Crystal & Space group & Case & Method & Remark & Formation energy per atom [eV/atom] & experiment \\
\hline
AlInN2 & Pm & Pm order with 56% unlike pairs & PBEsol+D3 & doubtful: it includes the strain energy of another functional's geometry & -0.68 & - \\
AuInTe$_2$ & R$\bar{3}$m, rhombohedral & - & DFT (PBE) & - & -0.25 & - \\
platinum monogermanide & P6$_3$/mmc, hexagonal & - & MACE-MPA-0 (machine-learned potential) & - & -0.46 & PtGe (Pnma): formation enthalpy = -91 kJ/mol (by direct synthesis calorimetry) \\
MoSiC$_2$ & P3m1, trigonal & - & WC & doubtful: it includes the strain energy of another functional's geometry & 0.27 & - \\
LuIn$_2$Al & P4/mmm, tetragonal & - & DFT (PBE) & - & -0.30 & - \\
In$_3$GaNAs$_3$ & Pm, monoclinic & - & SCAN & - & -0.18 & - \\
NaLiAl$_2$O$_4$ & C222$_1$, orthorhombic & - & DFT (r2SCAN) & doubtful: it includes the strain energy of another functional's geometry & -2.92 & - \\
Sn$_2$MgIn & Fm$\bar{3}$m, cubic & - & PET-OMAD-S (machine-learned potential) & - & -0.02 & - \\
BiRuFe$_2$O$_6$ & R3, rhombohedral & - & MS2 & doubtful: it includes the strain energy of another functional's geometry & -1.16 & - \\
ZrSi$_5$Ge$_6$ & P3m1, trigonal & - & SCAN & doubtful: it includes the strain energy of another functional's geometry & 0.13 & - \\
In2GaPAs2 & Immm & - & DFT (PBEsol) & - & -0.02 & - \\
TaTiS$_2$Se$_2$ & P3m1, trigonal & - & AM05 & doubtful: it includes the strain energy of another functional's geometry & -0.99 & - \\